DFT results

| Formula | Space group | Theory | Remark | Result | measured |
|---|---|---|---|---|---|
| MgLuCu2 | Fm-3m | PBEsol | - | C<sub>44</sub> 38.08 GPa; ν<sub>H</sub> 0.330; polycrystalline longitudinal sound velocity 3.954 km/s; aggregate shear-wave velocity V<sub>S</sub> 1.991 km/s; Debye temperature derived from elastic moduli 259.3 K | - |
| Nb<sub>3</sub>W<sub>2</sub>Mo<sub>4</sub> | P-3m1 | MACE-MPA-0 (machine-learned potential) | - | C<sub>44</sub> 145.2 GPa; ν<sub>H</sub> 0.341; polycrystalline longitudinal sound velocity 6.264 km/s; aggregate shear-wave velocity V<sub>S</sub> 3.080 km/s; Debye temperature derived from elastic moduli 404.1 K | - |
| TaPd<sub>2</sub>In | P4/mmm | MACE-MPA-0 (machine-learned potential) | - | C<sub>44</sub> 62.70 GPa; ν<sub>H</sub> 0.346; polycrystalline longitudinal sound velocity 4.101 km/s; aggregate shear-wave velocity V<sub>S</sub> 1.991 km/s; Debye temperature derived from elastic moduli 257.7 K | - |
| HfZrZn | P63/mmc | PET-OMat-S (machine-learned potential) | - | C<sub>44</sub> 47.77 GPa; ν<sub>H</sub> 0.310; polycrystalline longitudinal sound velocity 3.993 km/s; aggregate shear-wave velocity V<sub>S</sub> 2.095 km/s; Debye temperature derived from elastic moduli 257.8 K | - |
| Y3Ni2Ag | P4/mmm | PET-OMat-S (machine-learned potential) | - | C<sub>44</sub> 29.77 GPa; ν<sub>H</sub> 0.321; polycrystalline longitudinal sound velocity 4.244 km/s; aggregate shear-wave velocity V<sub>S</sub> 2.180 km/s; Debye temperature derived from elastic moduli 264.2 K | - |
| NbSi<sub>4</sub>C<sub>5</sub> | I-4m2 | PET-OMAD-S (machine-learned potential) | - | C<sub>44</sub> 70.40 GPa; ν<sub>H</sub> 0.306; polycrystalline longitudinal sound velocity 9.091 km/s; aggregate shear-wave velocity V<sub>S</sub> 4.810 km/s; Debye temperature derived from elastic moduli 718.1 K | - |
| Ga<sub>5</sub>PAs<sub>2</sub>Sb<sub>2</sub> | R3m | PET-OMAD-S (machine-learned potential) | - | C<sub>44</sub> 30.13 GPa; ν<sub>H</sub> 0.258; H<sub>V</sub> (empirical estimate) 4.980 GPa; polycrystalline longitudinal sound velocity 4.380 km/s; aggregate shear-wave velocity V<sub>S</sub> 2.503 km/s; Debye temperature derived from elastic moduli 285.6 K | - |
| Sr<sub>2</sub>LaTaO<sub>6</sub> | R-3 | MACE-MPA-0 (machine-learned potential) | - | C<sub>44</sub> 44.60 GPa; ν<sub>H</sub> 0.309; polycrystalline longitudinal sound velocity 5.462 km/s; aggregate shear-wave velocity V<sub>S</sub> 2.871 km/s; Debye temperature derived from elastic moduli 382.5 K | - |
| Cu2FeSiS4 | I-42m | PBEsol | not the ground state | C<sub>44</sub> 44.01 GPa; largest on-site spin moment 3.021 Bohr magnetons; ν<sub>H</sub> 0.341; polycrystalline longitudinal sound velocity 5.792 km/s; aggregate shear-wave velocity V<sub>S</sub> 2.843 km/s; Debye temperature derived from elastic moduli 368.0 K | Cu2FeSiS4 (Pmn21): ordered moment = 2.9 μB (for Fe, give or take 0.1, at 2 K, by neutron diffraction, on a powder) |
| Ni<sub>2</sub>AuAg<sub>3</sub> | P4/mmm | MACE-MPA-0 (machine-learned potential) | - | C<sub>44</sub> 49.81 GPa; ν<sub>H</sub> 0.351; polycrystalline longitudinal sound velocity 3.764 km/s; aggregate shear-wave velocity V<sub>S</sub> 1.805 km/s; Debye temperature derived from elastic moduli 241.6 K | - |
| BaAu | R-3m | PET-OMat-S (machine-learned potential) | - | C<sub>44</sub> 4.53 GPa; ν<sub>H</sub> 0.375; polycrystalline longitudinal sound velocity 2.148 km/s; aggregate shear-wave velocity V<sub>S</sub> 0.960 km/s; Debye temperature derived from elastic moduli 93.16 K | - |
| Ca2Au2AsP | P3m1 | PBEsol | - | C<sub>44</sub> 28.57 GPa; ν<sub>H</sub> 0.280; polycrystalline longitudinal sound velocity 3.944 km/s; aggregate shear-wave velocity V<sub>S</sub> 2.181 km/s; Debye temperature derived from elastic moduli 262.1 K | - |
| Ga<sub>5</sub>AlPSb<sub>5</sub> | P3m1 | PET-OMat-S (machine-learned potential) | - | C<sub>44</sub> 24.25 GPa; ν<sub>H</sub> 0.251; H<sub>V</sub> (empirical estimate) 4.268 GPa; polycrystalline longitudinal sound velocity 4.156 km/s; aggregate shear-wave velocity V<sub>S</sub> 2.396 km/s; Debye temperature derived from elastic moduli 259.2 K | - |
| BeMgSn<sub>2</sub>As<sub>4</sub> | I-42m | PBEsol | - | C<sub>44</sub> 39.97 GPa; ν<sub>H</sub> 0.283; polycrystalline longitudinal sound velocity 4.527 km/s; aggregate shear-wave velocity V<sub>S</sub> 2.490 km/s; Debye temperature derived from elastic moduli 284.7 K | - |
| VTiSi<sub>2</sub>C<sub>4</sub> | P3m1 | MACE-MPA-0 (machine-learned potential) | - | C<sub>44</sub> 48.26 GPa; ν<sub>H</sub> 0.310; polycrystalline longitudinal sound velocity 8.393 km/s; aggregate shear-wave velocity V<sub>S</sub> 4.403 km/s; Debye temperature derived from elastic moduli 650.8 K | - |
| YInAl<sub>2</sub>N<sub>4</sub> | I-4 | PET-OMAD-S (machine-learned potential) | - | C<sub>44</sub> 86.92 GPa; ν<sub>H</sub> 0.335; polycrystalline longitudinal sound velocity 6.802 km/s; aggregate shear-wave velocity V<sub>S</sub> 3.390 km/s; Debye temperature derived from elastic moduli 479.3 K | - |